monoclinic ordered Sc0.75Al0.25N (No. 11) by mBJ (remark: doubtful) => electron effective mass m* 0.40 m_e
orthorhombic ZnSiN2, pressurized to 10 GPa by GGA-PBEsol => V/N 9.8 A^3/atom
tetragonal CuS (No. 131) by DFT-LDA (remark: without LO-TO splitting) => maximum zone-center phonon frequency (no LO-TO splitting) 372 cm^-1 [experiment: CuS (P63/mmc): highest zone-centre phonon 475 cm⁻¹ (film, Raman spectroscopy)]
Pb2ZnSe2Te (Immm) by GGA-PBE => mean density of states in a window of roughly ±0.2 eV centred on E_F 0.084 states/eV per atom
hexagonal Sc5Lu3Te (No. 189) by GGA-PBE => mean density of states in a window of roughly ±0.2 eV centred on E_F 1.155 states/eV per atom
monoclinic MgSiO3 (No. 8) by MACE-MPA-0 (machine-learned potential) => bulk modulus B_0 81 GPa [experiment: MgSiO3 (low-pressure clinoenstatite): bulk modulus 111.1 GPa (300 K, isothermal)]
tetragonal TaAlPb2O6 (No. 123) by LAK => direction-averaged hole mass m_h (harmonic mean) 0.559 m_e
hexagonal TaSiC2 (No. 186) by r²SCAN => mean density of states in a window of roughly ±0.2 eV centred on E_F 0.316 states/eV per atom
orthorhombic Ti2VHfO8 (No. 65), lattice fixed to that of HfNbTi2O8 by GGA-PBEsol (remark: doubtful) => mean density of states in a window of roughly ±0.4 eV centred on E_F 0.280 states/eV per atom, spin polarisation near the Fermi level 93.84 %
cubic InAuK2Br6 (No. 225) by GGA-PBE (remark: without LO-TO splitting) => maximum zone-center phonon frequency (no LO-TO splitting) 156 cm^-1
tetragonal NbBiBa2O6 (No. 123) by GGA-PBE => mean density of states in a window of roughly ±0.2 eV centred on E_F 0.116 states/eV per atom, shear modulus (VRH average) 58.07 GPa, Young's modulus E in the Hill approximation 148.2 GPa, C11 227.4 GPa, C12 66.56 GPa, C13 49.64 GPa
tetragonal LaAu3 (No. 123) by r²SCAN => bulk modulus B_0 85 GPa
NbHfSe4, nanosheet, uniaxial ΔL/L_0 = +1% along the in-plane direction orthogonal to a shortest lattice vector by PBEsol+SOC => computed energy band gap 0.00 eV
PtSe2, nanosheet, under an in-plane biaxial strain of +1% by RPBE => energy relative to the unstrained structure 2.131 meV atom⁻¹, average in-plane stress (tensile positive) 0.866 N/m
trigonal ordered Ga0.625Al0.375Se0.75S0.25 (No. 156), (0001) biaxial strain, ε = +2% by PBE+D3(BJ) => electron effective mass m* 0.17 m_e
1T-SnSe2 (P-3m1), +2% uniaxial strain along [1-100] by PBE+D3 => V/N 26.7 A^3/atom [experiment: unstrained SnSe2 (P-3m1): volume 25.74 Å³/atom (diffraction)]
cubic Al4N3P (No. 215) by optB88-vdW => lowest zone-centre optic mode frequency (negative when imaginary) 245.3 cm^-1
InGaSeTe (R3m), +3% biaxial strain in the (0001) plane by PBE+D3(BJ) => energy relative to the unstrained structure 11.89 meV atom⁻¹, mean biaxial stress (tension positive) 2.095 GPa
orthorhombic CoIrRuTa (No. 47) by GGA-PBEsol => V/N 13.6 A^3/atom
In4S3Se3 (R32) by PET-MAD-S 1.6 (machine-learned potential) => shear modulus (VRH average) 21.64 GPa, Young's modulus E in the Hill approximation 59.03 GPa, C11 112.6 GPa, C12 66.04 GPa, C13 48.30 GPa, C33 103.8 GPa
VW7N8 (P3m1), -0.75% uniaxial strain along [0001] by PET-MAD-S 1.6 (machine-learned potential) => V/N 9.9 A^3/atom
tetragonal ZrTiCN (No. 123) by SevenNet-0 (machine-learned potential) => V/N 11.5 A^3/atom
hexagonal AuI (No. 186) by GGA-PBEsol => ΔH_f -0.03 eV per atom [experiment: AuI (P42/ncm): formation enthalpy 0 eV/atom (powder, 298.15 K, evaluated thermochemical table)]
Ga3P2N (Cmc21) by DFT-LDA => computed E_g (direct) 1.605 eV
monoclinic ordered Sc0.6Ga0.4N (No. 12) by GGA-PBEsol => ΔH_f -1.28 eV per atom
monoclinic Nb2TiN3 (No. 12), (001) biaxial strain, ε = +0.5% by GGA-PBEsol => V/N 10.2 A^3/atom
tetragonal Pb3S2Se (No. 139) by PET-OMAD-S (machine-learned potential) => V/N 26.6 A^3/atom
Sc6TiTe2 (P-62m) by MACE-MPA-0 (machine-learned potential) (remark: without LO-TO splitting) => maximum zone-center phonon frequency (no LO-TO splitting) 185 cm^-1
orthorhombic TiGeO4 (No. 65), lattice fixed to that of ZrGeO4 by PET-MAD-S 1.6 (machine-learned potential) (remark: without LO-TO splitting) => maximum zone-center phonon frequency (no LO-TO splitting) 703 cm^-1
tetragonal FeRbCl4 (No. 123) by DFT-LDA (remark: doubtful: the gap is so narrow that the bands may be inverted) => direction-averaged hole mass m_h (harmonic mean) 0.607 m_e
1T-HfSe2 (P-3m1), +3% biaxial strain in the (0001) plane by DFT-LDA => computed E_g (direct) 0.986 eV [experiment: unstrained HfSe2 (1T, P-3m1): smallest direct gap 2.02 eV (reflectivity)]
SiGe3 (P-4m2), -2% biaxial strain in the (001) plane by GGA-PBEsol => perpendicular strain ε_⊥ along the (001) normal 1.523 %